First-principles data

According to DFT-PBEsol, LaCoBi2 (P4/nmm) has an atomic volume of 25.1 Å³/atom. According to DFT-r2SCAN, MgPd4Ag4 (No. 139) (biaxially strained by +3% in the (110) plane) has an atomic volume of 16.3 Å³/atom. According to DFT-PBEsol, Pb2Cd5SeTe6 (No. 160) has an atomic volume of 28.1 Å³/atom. According to PET-OMat-S (machine-learned potential), Ti4AlSiC2 (No. 187) has an atomic volume of 13.5 Å³/atom. At the BEEF-vdW level, C4H10Cl2N6O4Zn (No. 14) (at a pressure of 8 GPa) shows an atomic volume of 8.7 Å³/atom. In the lab, C4H10Cl2N6O4Zn (P21/c) at ambient pressure shows a volume of 10.23 Å³/atom (diffraction). At the PET-OMat-S (machine-learned potential) level, Ga2ZnN (Cmcm) shows an atomic volume of 14.2 Å³/atom. According to DFT-PBEsol, Be2Zn3S5 (No. 160) (under uniaxial strain of -1.2% in the [0001] direction) has an atomic volume of 17.1 Å³/atom. According to r2SCAN+rVV10, ReSTe (No. 186) has an atomic volume of 20.9 Å³/atom. Experimentally, ReSTe (F-43m) has a volume of 21.19 Å³/atom (diffraction). At the HSE06+D3 level, ZrSe2O6 (P-3m1) (remark: doubtful: it relaxed to a cell whose proportions differ from the given one's by over 8%) shows an atomic volume of 17.1 Å³/atom. According to DFT-r2SCAN, delafossite PtCoO2 (under uniaxial strain of -3% in the [1-100] direction) has an atomic volume of 10.1 Å³/atom. According to rVV10, TiPt3S8 (No. 12) has an atomic volume of 19.6 Å³/atom. According to rVV10, C6H7NSe3 (No. 11) has an atomic volume of 12.9 Å³/atom.